Formula, Symmetry, Case, Method, Remark, Result, lab value
SiGe, P-6m2, -0.5% isotropic strain within the (10-10) plane, r2SCAN, -, lattice constant c 6.420 Å; density 3.955 g/cm³; mean distance to the nearest neighbour 2.373 Å; shortest distance from Si to its first shell of neighbours 2.356 Å; longest distance from Si to its first shell of neighbours 2.394 Å; strain normal to the (10-10) plane 0.199 %, -
LuTaO4, P-4m2, -, PBEsol, doubtful, lattice constant c 5.226 Å, -
Pt2NBr, P-4m2, -, PBEsol, doubtful, lattice constant c 6.690 Å; mean distance from the Br site to its 4 nearest neighbours 2.576 Å, -
rutile GeO2, -, "ε_[100] = +1.6%, uniaxial", PBEsol, -, lattice constant c 2.879 Å; density 6.111 g/cm³; mean distance to the nearest neighbour 1.885 Å; shortest distance from Ge to its first shell of neighbours 1.885 Å; longest distance from Ge to its first shell of neighbours 1.927 Å; mean transverse strain -0.519 %, "unstrained GeO2 (P42/mnm): a = 4.395, c = 2.86 Å (X-ray diffraction); unstrained GeO2 (tetragonal, P42/mnm): density 6.28 g/cm³ (single crystal)"